r²SCAN+D3(BJ) predicts that TiSnPtS6 (R3) has an E_form of -0.8 eV per atom.

TASK predicts that Sn₃InC₃N (Pm) has a harmonic mean of the directional hole effective masses of 0.263 m_e.

rVV10 gives Pd₃TeS₃Se₂ (Cm) a calculated energy gap of 0.0 eV.

HISS gives SnTi₃ (I4/mmm) a calculated energy gap of 0.0 eV.

DFT (PBEsol) gives Al₃GaN₃As (Pm) a volume of 13 A^3/atom.

r2SCAN meta-GGA predicts that Ge₃Sn₅ (R3m) has a minimum optical phonon frequency ω_min at the Γ point (imaginary modes negative) of 32.59 cm-1.

DFT (PBEsol) predicts that MgCs₂C₂O₆ (R3̄m) (remark: doubtful: it relaxed to a cell whose proportions differ from the given one's by over 8%) has a C13 of 17.16 GPa, a C33 of 11.62 GPa, a C44 of 13.26 GPa, a ν (Hill average) of 0.238, a polycrystalline longitudinal sound velocity of 3.491 km s⁻¹ and a polycrystalline transverse sound velocity of 2.047 km s⁻¹.

DFT-LDA gives KN3 (R-3m) a volume of 18 A^3/atom. Measurements on KN3 (I4/mcm) find a volume of 16.62 Å³/atom (diffraction).

BEEF-vdW gives Ru2Ge (Fm-3m) (remark: without LO-TO splitting) a maximum zone-center phonon frequency (no LO-TO splitting) of 262 cm-1.

DFT (PBEsol) predicts that InNiPdMg (F4̄3m) has an E_form of -0.4 eV per atom.

HSE06 hybrid DFT predicts that CuLaSeTe (R3̄m) has an E_form of -1.3 eV per atom.

OFR2 gives AlIn2GaTe2SeS (Cm) (remark: doubtful: it includes the strain energy of another functional's geometry) an alloy formation enthalpy from the Cm parent compounds In₃GaTe₂SeS and Al₃GaTe₂SeS of 4.204 meV atom⁻¹.

r2SCAN meta-GGA predicts that WCaO₄ (I4₁/a) (-1% [001] uniaxial strain) has a static dielectric constant of 10. Experiment gives unstrained WCaO4 (I41/a) a static permittivity of 10 (ceramic, microwave frequency).

r²SCAN+rVV10 predicts that Ti5S2Se6Te2 (P3m1) has a minimum optical phonon frequency ω_min at the Γ point (imaginary modes negative) of 15.72 cm-1.

PET-OMat-S (machine-learned potential) predicts that Ca₄RbKCs₂Sb₄ (I4mm) has a volume of 42 A^3/atom.

r2SCAN meta-GGA gives MoV₃ (Cmcm) a λ of 0.869 and an electron MFP at 300 K of 2.820 nm.

DFT (PBEsol) predicts that HfZnO₃ (R3̄) has a static dielectric constant of 21.

r²SCAN+D3(BJ)-ATM gives TiGe (Pnma) (same cell size and shape as TiSi) a DOS near E_F (about ±0.2 eV) of 0.245 states/eV per atom.

r2SCAN meta-GGA gives NbHfSi₂As₂ (P4mm) a room-temperature resistivity of 24 micro-ohm cm.

r2SCAN meta-GGA gives CsCl-type AlNi (+2% uniaxial deformation along [110], cell otherwise fixed) a calculated energy gap of 0.0 eV. In the lab, unstrained AlNi (CsCl structure, Pm-3m) shows a band gap of 0 eV (metallic, no gap).

DFT (PBEsol) gives Al₃GaSbAs₃ (Pmm2) an electron band mass of 0.13 m_e.

r²SCAN+rVV10 gives Pt₂ZrS₂Te₄ (P3m1) (biaxially strained by +0.75% in the (0001) plane) a perpendicular strain ε_⊥ along the (0001) normal of -0.971 %.

HSE06 hybrid DFT gives Cu₆Zn₂MgBa₃ (C2/m) a calculated energy gap of 0.0 eV.

r2SCAN meta-GGA gives Sn₃AgAu₄ (Pmm2) a unit cell dimension a of 4.318 angstrom, a theoretical density of 11.70 g/cc and a nearest-neighbor distance averaged over all atoms of 2.812 angstrom.

r2SCAN meta-GGA predicts that CrYF₆ (Fm3̄m) (remark: doubtful) has a harmonic mean of the directional hole effective masses of 7.551 m_e.

PET-MAD-S 1.6 (machine-learned potential) gives LaOBr (P4/nmm) a volume of 22 A^3/atom. Experiment gives it a volume of 21.07 Å³/atom (diffraction).

HSE06 hybrid DFT predicts that AuTiZr₂ (P4/mmm) (biaxially strained by -0.8% in the (100) plane) has a minimum optical phonon frequency ω_min at the Γ point (imaginary modes negative) of 91.61 cm-1.

r2SCAN meta-GGA gives Mg₄KSb₃ (R3̄m) (biaxially strained by +3% in the (0001) plane) a minimum optical phonon frequency ω_min at the Γ point (imaginary modes negative) of 49.54 cm-1.

r2SCAN meta-GGA gives InO (I4/mmm) (+2% biaxial (001) strain at constant perpendicular cell length) a nearest-neighbor distance averaged over all atoms of 2.224 angstrom, a shortest center-to-vertex distance in the O coordination polyhedron of 2.224 angstrom and a d_max from O to its first coordination shell of 2.224 angstrom.

MACE-MPA-0 (machine-learned potential) predicts that CuGaS2 (R-3m) has an E_form of -0.4 eV per atom.

r²SCAN+SOC predicts that Au₂AgPd₉ (P3̄m1) has an E_form of -0.1 eV per atom.

DFT (PBEsol) predicts that ZnLa₂Si (Amm2) (same cell size and shape as La₂AlSi) has a room-temperature resistivity of 91 micro-ohm cm.